Q: What does DFT-PBE give for hcp Ag [P63/mmc] (+3% biaxial strain in the (0001) plane, other dimensions held)?
A: The D(E) averaged from about 0.2 eV below to about 0.2 eV above E_F is 0.292 states/eV per atom and the ⟨v_F⟩ is 12.97 10⁵ m/s.

Q: What does DFT-PBE give for trigonal Mo2SeTe3 [P3m1, #156]?
A: The hole effective mass (harmonic mean over directions) is 1.344 mₑ.

Q: What does GFN1-xTB (tight binding) give for nevskite (BiSe) (ε_biax = -0.8% in the (0001) plane)?
A: The V/N is 27 Å³ per atom.
Experimentally, unstrained BiSe (Fm-3m) has a volume of 26.87 Å³/atom (diffraction).

Task: estimate the PBE+D3 result for rocksalt ZnO [Fm-3m, #225] (remark: doubtful: it includes the strain energy of another functional's geometry).
Answer: energy relative to wurtzite 134.6 meV/atom

Task: estimate the DFT (LDA) result for Ge4SSe2Te [Pm].
Answer: electron effective mass m* 0.26 mₑ

Task: estimate the PET-MAD-S 1.6 (machine-learned potential) result for tetragonal ZrTa2 [I4/mmm, #139] (uniaxial strain ε = -1.5% along [001]) (remark: without LO-TO splitting).
Answer: highest optical phonon frequency at Γ 144 cm⁻¹

Task: estimate the DFT-PBE result for InGa7PAs7 [Cm] (+2% biaxial strain in the (001) plane).
Answer: V/N 25 Å³ per atom

Task: estimate the revTPSS result for trigonal InGaAs2 [P3m1, #156] (at a pressure of 6 GPa).
Answer: V/N 24 Å³ per atom

Q: What does DFT-PBEsol give for tetragonal In3GaN2As2 [P-4m2, #115]?
A: The V/N is 20 Å³ per atom.

Task: estimate the DFT-PBE result for Nb2W5 [C2/m].
Answer: V/N 17 Å³ per atom

Task: estimate the DFT (LDA) result for tetragonal Ca4SbBiO [I4mm, #107].
Answer: calculated E_g (direct) 0.989 eV

Task: estimate the DFT-PBE result for ZrTi3Si8 [Amm2].
Answer: D(E) averaged from about 0.4 eV below to about 0.4 eV above E_F 0.290 states/eV per atom

Q: What does HSE06@PBE give for ilmenite-type LiNbO3?
A: The calculated E_g (direct) is 5.906 eV.
Experimentally, LiNbO3 (R3c) has a smallest direct gap of 3.8 eV (single crystal, optical absorption).

Q: What does DFT-PBEsol give for hexagonal Ni7Al2Ge2 [P-6m2, #187]?
A: The D(E) averaged from about 0.4 eV below to about 0.4 eV above E_F is 0.518 states/eV per atom.

Task: estimate the PET-OMAD-S (machine-learned potential) result for rhombohedral Zn4SeTe3 [R3m, #160] (remark: without LO-TO splitting).
Answer: highest optical phonon frequency at Γ 217 cm⁻¹

Q: What does GFN1-xTB (tight binding) give for Ag4FCl3 [P4/mmm] (-1% biaxial strain in the (110) plane)?
A: The electron effective mass m* is 0.86 mₑ.

Q: What does DFT-PBE give for Ga3PAs2 [P3m1]?
A: The electron effective mass m* is 0.04 mₑ.

Q: What does DFT-HSE06 give for tetragonal SnPbSi14 [P-42m, #111]?
A: The calculated E_g (direct) is 0.427 eV.

Task: estimate the PET-OMAD-S (machine-learned potential) result for tetragonal TeSe3 [P4/mmm, #123] (remark: without LO-TO splitting).
Answer: highest optical phonon frequency at Γ 146 cm⁻¹

Q: What does SevenNet-0 (machine-learned potential) give for rhombohedral CuScF4 [R-3m, #166] (remark: without LO-TO splitting)?
A: The highest optical phonon frequency at Γ is 429 cm⁻¹.

Q: What does DFT-PBE give for orthorhombic Y3Pt2Ga9 [Immm, #71]?
A: The longest Pt bond length in the first coordination shell is 2.645 Å.

Task: estimate the SevenNet-l3i5 (machine-learned potential) result for tetragonal MnPtNi6 [P4/mmm, #123].
Answer: G_Hill 73.44 GPa, Young's modulus E in the Hill approximation 195.1 GPa, elastic stiffness constant C11 251.6 GPa, elastic stiffness constant C12 162.4 GPa, elastic stiffness constant C13 158.5 GPa and elastic stiffness constant C33 244.8 GPa

Q: What does DFT-PBEsol give for Sc2AlIn3N6 [P2/m]?
A: The V/N is 11 Å³ per atom.

Task: estimate the PBE0 result for tetragonal YSc2InN4 [I-4m2, #119].
Answer: calculated band gap 2.5 eV

Task: estimate the WC result for tetragonal NbNiCuAl [P4mm, #99] (remark: doubtful: it includes the strain energy of another functional's geometry).
Answer: ΔE_f -0.3 eV/atom

Q: What does HSE06@PBE give for an atomically thin sheet of In6TeS2Se3 (ε_biax = -1.2% in plane)?
A: The calculated E_g (direct) is 2.443 eV.

Task: estimate the Stillinger-Weber (force field) result for monoclinic Cd3HgTe2Se2 [Pm, #6].
Answer: bulk elastic modulus 47 GPa

Task: estimate the r2SCAN+rVV10 result for GaBNSb [Pmm2].
Answer: D(E) averaged from about 0.2 eV below to about 0.2 eV above E_F 0.157 states/eV per atom and ⟨v_F⟩ 9.271 10⁵ m/s

Q: What does DFT-PBEsol give for hexagonal HfTa5N6 [P-6m2, #187]?
A: The V/N is 11 Å³ per atom.

Q: What does DFT-PBEsol give for monoclinic ZrTi3Si3Ge [Pm, #6] (ε_biax = +1.2% in the (001) plane)?
A: The V/N is 16 Å³ per atom.

Task: estimate the MACE-MPA-0 (machine-learned potential) result for rhombohedral Ge5SiN8 [R-3m, #166].
Answer: elastic stiffness constant C44 144.2 GPa

Q: What does DFT-PBE give for Al8C3Si3 [Cm] (-1% biaxial strain in the (001) plane)?
A: The D(E) averaged from about 0.4 eV below to about 0.4 eV above E_F is 0.192 states/eV per atom and the average in-plane stress (tensile positive) is -1.938 GPa.